DFT results

YSbO3 [R-3]
functional: HSE06+D3
cell volume per atom: 17.1 Å3/atom

Li2PdCl6 [C2/m]
functional: vdW-DF-cx
cell volume per atom: 21.3 Å3/atom

Y2C electride [R-3m]
functional: r²SCAN+rVV10
cell volume per atom: 22.9 Å3/atom
measured: volume = 22.71 Å³/atom (diffraction)

Zr6Cu16Al7 [Fm-3m]
functional: r²SCAN
cell volume per atom: 14.4 Å3/atom

Th3Ni4I [P-6m2]
functional: r²SCAN+rVV10
cell volume per atom: 22.6 Å3/atom

Sr3CuAl5 [P-62m]
functional: r²SCAN
cell volume per atom: 26.7 Å3/atom

KCu2NbS4 [Ama2]
functional: r²SCAN
cell volume per atom: 23.6 Å3/atom

BaAg2SnS4 [I222]
functional: r²SCAN+rVV10
cell volume per atom: 24.7 Å3/atom
measured: volume = 24.78 Å³/atom (diffraction)

Mg4Rh2Pt [I4/mmm]
functional: r²SCAN
cell volume per atom: 15.8 Å3/atom

LaSb2O4Cl [P4/mmm]
functional: r²SCAN
cell volume per atom: 16.7 Å3/atom

MgTl [R-3m]
functional: r²SCAN
cell volume per atom: 25.7 Å3/atom
measured: MgTl (Pm-3m): volume = 23.88 Å³/atom (diffraction)

Sr2ZnGe2OSe4S2 [P-421m]
functional: r²SCAN
cell volume per atom: 25.3 Å3/atom

TiHg [P4/nmm]
functional: r²SCAN+rVV10
cell volume per atom: 18.7 Å3/atom
measured: TiHg (P4/mmm): volume = 18.29 Å³/atom (diffraction)

W4TcP5 [P-6m2]
functional: r²SCAN
cell volume per atom: 14.3 Å3/atom

La2RhCuAs2 [P-6m2]
functional: PBEsol
cell volume per atom: 21.2 Å3/atom

Ga2TeSe2 [I41md]
functional: HSE06+D3
cell volume per atom: 27.1 Å3/atom
measured: volume = 28.26 Å³/atom (diffraction)

MgAl2O4 [R-3m]
functional: r²SCAN
cell volume per atom: 10.4 Å3/atom
measured: MgAl2O4 (Fd-3m): volume = 9.42 Å³/atom (diffraction)

orthorhombic perovskite SrHfO3 [Pnma]
functional: r²SCAN
cell volume per atom: 13.7 Å3/atom

PrYPd2 [Pmmn]
functional: r²SCAN
cell volume per atom: 23.6 Å3/atom

Si4BAsO12 [P1]
functional: r²SCAN
cell volume per atom: 11.8 Å3/atom

TaSi2 [I4/mmm]
functional: r²SCAN
cell volume per atom: 14.5 Å3/atom
measured: TaSi2 (P6422): volume = 14.47 Å³/atom (diffraction)

Ni3OsIr2Pt2 [P4/nmm]
functional: r²SCAN
cell volume per atom: 13.2 Å3/atom

Na16W5Mo3O32 [P222]
functional: r²SCAN
cell volume per atom: 15.0 Å3/atom

HoRh3C [Pm-3m]
functional: r²SCAN
cell volume per atom: 14.2 Å3/atom